First-principles data

RuCuAl2 (Cmme), Pd substituting for Cu, 1 in 8 / DFT (PBEsol) / density of electronic states g(E) within roughly 0.4 eV on either side of the Fermi level: 0.482 states/eV per atom
orthorhombic FeSnAs(100) surface (No. 31), 4.5 Å thick / DFT (PBEsol) (remark: doubtful) / density of electronic states g(E) within roughly 0.2 eV on either side of the Fermi level: 1.210 states/eV per atom
Ru3Ga (I4/mmm), (100) surface, 3.7 Å film / DFT (PBEsol) / density of electronic states g(E) within roughly 0.2 eV on either side of the Fermi level: 0.852 states/eV per atom
trigonal ordered Sc0.5In0.5N(11-20) surface (No. 156), 7.1 Å thick / DFT (PBE) / electron affinity χ: 3.27 eV
YTaO4 (P21/c) / DFT (PBE) / ΔHf: -3.25 eV per atom [experiment: YTaO4 (M' monoclinic, P2/c): formation enthalpy -2067 kJ/mol (powder, 298 K, oxide melt solution calorimetry with literature oxide enthalpies)]
cubic Mo6AlSi (No. 200), silicon-site arsenic, 1 out of 4 / DFT (PBE) / lattice parameter a: 4.943 Å / mean dopant–neighbour distance over the 12 closest atoms: 2.780 Å / relative change in volume per atom: 0.369 %
orthorhombic TiTaGe2Si2(110) surface (No. 22), 4.2 Å thick / DFT (PBEsol) / surface energy per unit area: 1.52 J/m2
brookite (TiO2), (010) surface, 4.6 Å thick / DFT (PBEsol) / surface energy per unit area: 0.79 J/m2 [experiment: TiO2 (brookite, Pbca): mean surface energy 1 J/m² (calorimetry)]
PdNiGe2 (Pmn21), (100) surface, 3.5 Å film / PET-OMat-S (machine-learned potential) / surface energy per unit area: 0.92 J/m2
trigonal Pt4AlTlP3I3 (No. 156) / DFT (PBEsol) / theoretical energy gap: 0.00 eV
monoclinic Ni2AuAg (No. 12) / DFT (PBE) / smallest interatomic separation: 2.682 Å
Janus SnSSe (P3m1), sheet, 5 layers / PET-MAD-S 1.6+D3(BJ) (machine-learned potential) / energy of cleavage: 0.31 J/m2
tetragonal CaCo2P2(100) surface (No. 139), 7.6 Å thick / r2SCAN meta-GGA / density of electronic states g(E) within roughly 0.2 eV on either side of the Fermi level: 0.484 states/eV per atom / largest atomic spin magnetic moment: 0.001 μB
bcc Ta(110) surface, 7.0 Å thick / DFT-LDA (remark: doubtful: it includes the strain energy of another functional's geometry) / surface energy per unit area: 2.69 J/m2 [experiment: Ta (Im-3m): mean surface energy 2.5 J/m² (solid at melting point)]
alpha-quartz GeO2(0001) surface (No. 154), 9.5 Å thick / r2SCAN meta-GGA / mean distance to the closest neighbouring atom: 1.737 Å / separation of the film's two opposite outermost atomic planes: 7.081 Å / smallest interatomic separation: 1.729 Å
trigonal TlGaPAs(11-20) surface (No. 156), 10.2 Å thick / DFT (PBEsol) / valence band maximum below the vacuum level: 4.87 eV